Computed values

- Ca2HfTiO6 (calcium hafnium titanium oxide) (I4/m, #87): DFT-HSE06 calculated E_gap 4.61 eV
- Co-Pt compound Co3Pt2 (P-3m1, #164), +1.5% (0001) biaxial strain, out-of-plane dimension fixed: AM05 calculated E_gap 0.00 eV
- osmium disulfide (Pnnm, #58), lattice fixed to that of FeS2: DFT-PBEsol calculated E_gap 0.18 eV [measured: unstrained OsS2 (Pa-3): optical gap 2.0 eV (298 K)]
- A15 trimolybdenum silicide, under uniaxial strain of -4.5% in the [001] direction, other dimensions fixed: DFT-HSE06 calculated E_gap 0.00 eV [measured: unstrained Mo3Si (Pm-3n): band gap 0 eV (a metal, no gap)]
- HfZrSi4C6 (Cm, #8), +2% isotropic strain within the (001) plane: QSGW calculated E_gap 1.29 eV
- Sc3Hf2N4 (R-3m), +1% uniaxial strain along [0001], other dimensions held: DFT-PBEsol calculated E_gap 0.00 eV
- Mo-Ni compound MoNi7 (P-6m2, #187), +1% isotropic strain within the (0001) plane: DFT (LDA) calculated E_gap 0.00 eV
- C4H8CuN2O4 (P21/c), at 4 GPa: HSE06+D3 calculated E_gap 3.91 eV
- RbYS2 (rubidium yttrium sulfide) (R-3m, #166), strained +2.4% in shear between [11-20] and [0001]: HSE06@PBE calculated E_gap 3.37 eV [measured: RbYS2 (R-3m): band gap 4.04 eV (doped, band edge in photoluminescence excitation)]
- Zr-Co-Al compound ZrCo2Al (P4/mmm, #123), ordered, space group P4/mmm, 67% unlike pairs: DFT-HSE06 calculated E_gap 0.00 eV
- AlOBr (Pmmn): r2SCAN+rVV10+SOC calculated E_gap 4.88 eV
- Ti10B5CSi4 (Pm, #6): DFT-r2SCAN calculated E_gap 0.00 eV